Simulation summary

At the r²SCAN+D3(BJ) level, a two-dimensional crystal of FeSr$_{2}$O$_{3}$Br (P4/nmm) (N = 2 layers) shows an average nearest-neighbour interatomic distance of 2.271 Å, a geometric thickness (center to center of the outermost atoms) of 27.92 Å and a mean layer spacing of 15.22 Å.
At the HSE06 level, SrLi$_{2}$GeS$_{4}$ (I$\bar{4}$2m) shows a calculated direct gap E$_{g}$,dir of 3.174 eV. In experiments on it, the band gap is 3.75 eV (powder, optical absorption edge).